DFT (LDA) run on AuMn3La2Si4 (No. 115) finished: lattice parameter a = 4.053 angstrom, c-axis lattice parameter = 10.17 angstrom, mass per unit volume = 7.471 g cm⁻³, mean nearest-neighbor separation = 2.538 angstrom
DFT-PBEsol run on FeCo (No. 166) finished: lattice parameter a = 2.480 angstrom, c-axis lattice parameter = 12.10 angstrom, mass per unit volume = 8.871 g cm⁻³, mean nearest-neighbor separation = 2.473 angstrom [experiment: FeCo (wairauite, Pm-3m): density 8.2 g/cm³]
DFT-PBEsol run on rock-salt titanium mononitride (No. 225), at 6 GPa finished: lattice parameter a = 4.178 angstrom, mass per unit volume = 5.636 g cm⁻³, mean nearest-neighbor separation = 2.089 angstrom, minimum first-shell distance around N = 2.089 angstrom, d_max from N to its first coordination shell = 2.089 angstrom, (V − V0)/V0 = -1.900 % [experiment: TiN (Fm-3m) at ambient pressure: a = 4.24 Å; TiN (face-centred cubic, Fm-3m) at ambient pressure: density 5.43 g/cm³]
DFT-PBE run on Ru2CTe (Pmn21) finished: lattice parameter a = 3.044 angstrom, cell length b = 7.476 angstrom, c-axis lattice parameter = 5.499 angstrom, mass per unit volume = 9.069 g cm⁻³, mean nearest-neighbor separation = 2.155 angstrom, minimum first-shell distance around Te = 2.643 angstrom
rev-vdW-DF2 run on CuSn2CdO4 (No. 99) finished: lattice parameter a = 3.895 angstrom, c-axis lattice parameter = 8.612 angstrom, mass per unit volume = 6.067 g cm⁻³, mean nearest-neighbor separation = 2.139 angstrom, minimum first-shell distance around O = 1.965 angstrom, d_max from O to its first coordination shell = 2.314 angstrom
DFT-PBE run on BiCdBaF (No. 129), -1% uniaxial strain along [001] finished: lattice parameter a = 4.722 angstrom, c-axis lattice parameter = 9.876 angstrom, mass per unit volume = 7.205 g cm⁻³, mean nearest-neighbor separation = 2.877 angstrom, minimum first-shell distance around Cd = 3.035 angstrom, d_max from Cd to its first coordination shell = 3.339 angstrom
DFT-PBEsol run on Cr2CuS2Te2 (No. 8), -1.5% biaxial strain in the (100) plane finished: lattice parameter a = 12.66 angstrom, cell length b = 7.157 angstrom, c-axis lattice parameter = 7.258 angstrom, mass per unit volume = 5.955 g cm⁻³, mean nearest-neighbor separation = 2.344 angstrom, minimum first-shell distance around Cu = 2.165 angstrom
DFT-PBEsol run on Ir2Pd2GeSi (No. 187) finished: lattice parameter a = 4.179 angstrom, c-axis lattice parameter = 5.536 angstrom, mass per unit volume = 13.84 g cm⁻³, mean nearest-neighbor separation = 2.516 angstrom
DFT-PBEsol run on Mn2GeMoO7 (No. 8) finished: lattice parameter a = 6.526 angstrom, cell length b = 8.716 angstrom, c-axis lattice parameter = 5.071 angstrom, mass per unit volume = 4.605 g cm⁻³, mean nearest-neighbor separation = 1.823 angstrom, angle β between the conventional lattice vectors a and c = 102.5 deg
DFT-PBEsol run on PtRuMn2P2 (No. 31) finished: lattice parameter a = 3.631 angstrom, cell length b = 6.098 angstrom, c-axis lattice parameter = 7.083 angstrom, mass per unit volume = 9.909 g cm⁻³, mean nearest-neighbor separation = 2.321 angstrom
DFT-PBE run on 1T-palladium ditelluride, -2% biaxial strain in the (0001) plane finished: lattice parameter a = 4.007 angstrom, c-axis lattice parameter = 5.320 angstrom, mass per unit volume = 8.118 g cm⁻³, mean nearest-neighbor separation = 2.714 angstrom, minimum first-shell distance around Pd = 2.714 angstrom, d_max from Pd to its first coordination shell = 2.714 angstrom [experiment: unstrained PdTe2 (Cd(OH)2 (C6) type, P-3m1): density 8.3 g/cm³ (single crystal, X-ray density); unstrained PdTe2 (P-3m1): a = 4.03, c = 5.12 Å]
DFT-PBE run on Ba2OI2 (No. 65) finished: lattice parameter a = 6.194 angstrom, cell length b = 15.10 angstrom, c-axis lattice parameter = 3.905 angstrom, mass per unit volume = 4.952 g cm⁻³, mean nearest-neighbor separation = 3.075 angstrom
DFT-PBEsol run on RbH8AlN4 (P4/n) finished: lattice parameter a = 7.146 angstrom, c-axis lattice parameter = 5.181 angstrom, mass per unit volume = 2.216 g cm⁻³, mean nearest-neighbor separation = 1.222 angstrom [experiment: a = 7.406, c = 5.386 Å (diffraction)]
PBE+U run on MnSr3O5 (No. 140) finished: lattice parameter a = 6.896 angstrom, c-axis lattice parameter = 11.59 angstrom
DFT-PBEsol run on Ba2FeTaO6 (P4/mmm), at 9 GPa finished: lattice parameter a = 3.933 angstrom, c-axis lattice parameter = 7.982 angstrom, mass per unit volume = 8.169 g cm⁻³, mean nearest-neighbor separation = 2.104 angstrom, minimum first-shell distance around Ta = 1.951 angstrom, d_max from Ta to its first coordination shell = 1.967 angstrom
DFT-PBE run on rhombohedral BTO, -1.2% uniaxial strain along [1-100] finished: lattice parameter a = 5.710 angstrom, c-axis lattice parameter = 7.103 angstrom, mass per unit volume = 5.734 g cm⁻³, mean nearest-neighbor separation = 2.056 angstrom, minimum first-shell distance around O = 1.855 angstrom, d_max from O to its first coordination shell = 1.924 angstrom [experiment: unstrained BaTiO3 (P4mm): density 6.017 g/cm³ (theoretical (fully dense) density); unstrained BaTiO3 (R3m): a = 5.655, c = 6.955 Å (diffraction)]
DFT-PBEsol run on Ta5MoC6 (C2/m), at 10 GPa finished: lattice parameter a = 16.11 angstrom, cell length b = 3.103 angstrom, c-axis lattice parameter = 5.370 angstrom, mass per unit volume = 14.07 g cm⁻³, mean nearest-neighbor separation = 2.187 angstrom, minimum first-shell distance around Mo = 2.188 angstrom
DFT-PBE run on NaHZnP2O7 (No. 2), +1.5% uniaxial strain along [100] finished: lattice parameter a = 6.688 angstrom, cell length b = 6.579 angstrom, c-axis lattice parameter = 6.847 angstrom, mass per unit volume = 3.188 g cm⁻³, mean nearest-neighbor separation = 1.568 angstrom, minimum first-shell distance around Na = 2.401 angstrom
DFT-PBEsol run on orthorhombic magnesium silicon nitride finished: lattice parameter a = 5.276 angstrom, cell length b = 6.472 angstrom, c-axis lattice parameter = 4.994 angstrom, mass per unit volume = 3.132 g cm⁻³, mean nearest-neighbor separation = 1.827 angstrom, minimum first-shell distance around N = 1.737 angstrom [experiment: a = 5.282, b = 6.459, c = 4.986 Å (293 K, powder XRD, on the paper's own axes), density 3140 kg/m³ (ceramic, 300 K)]
DFT-PBE run on Ti2ZrPb3O9 (No. 35) finished: lattice parameter a = 5.568 angstrom, cell length b = 16.71 angstrom, mass per unit volume = 7.369 g cm⁻³, mean nearest-neighbor separation = 2.017 angstrom, minimum first-shell distance around Zr = 1.946 angstrom, d_max from Zr to its first coordination shell = 2.103 angstrom
DFT-r2SCAN run on orthorhombic PtSi (Pnma) finished: lattice parameter a = 5.611 angstrom, cell length b = 3.612 angstrom, c-axis lattice parameter = 5.959 angstrom, mass per unit volume = 12.28 g cm⁻³, mean nearest-neighbor separation = 2.418 angstrom, min. NN distance for Pt = 2.418 angstrom [experiment: a = 5.595, b = 3.603, c = 5.932 Å (diffraction, on the paper's own axes), density 12.4 g/cm³ (300 K)]
DFT-PBEsol run on SnPbSbCl (No. 160), -1% biaxial strain in the (0001) plane finished: lattice parameter a = 4.415 angstrom, c-axis lattice parameter = 20.98 angstrom, mass per unit volume = 6.794 g cm⁻³, mean nearest-neighbor separation = 3.040 angstrom, minimum first-shell distance around Cl = 3.083 angstrom, d_max from Cl to its first coordination shell = 3.173 angstrom
DFT-PBEsol run on MoCoSi (Amm2) finished: lattice parameter a = 7.375 angstrom, cell length b = 4.790 angstrom, c-axis lattice parameter = 8.136 angstrom, mass per unit volume = 8.457 g cm⁻³, mean nearest-neighbor separation = 2.397 angstrom, minimum first-shell distance around Mo = 2.653 angstrom
DFT-r2SCAN run on Mo3P (trimolybdenum phosphide) (No. 121) finished: lattice parameter a = 9.805 angstrom, c-axis lattice parameter = 4.821 angstrom, mass per unit volume = 9.138 g cm⁻³, mean nearest-neighbor separation = 2.467 angstrom, minimum first-shell distance around P = 2.435 angstrom, d_max from P to its first coordination shell = 2.507 angstrom [experiment: a = 9.794, c = 4.827 Å (α-V3S type), density 9.14 g/cm³ (tetragonal)]